Calculated properties

Q: What does GGA-PBEsol give for Mg2 Pb1 Te4 Zn1 [Cm]?
A: The electron effective mass is 0.33 electron masses.

Task: estimate the r²SCAN result for A15 Zr3Au ((110) biaxial strain, ε = -2%).
Answer: volume 20.5 Å³ per atom
In experiments on unstrained Zr3Au (Pm-3n), the volume is 20.64 Å³/atom (diffraction).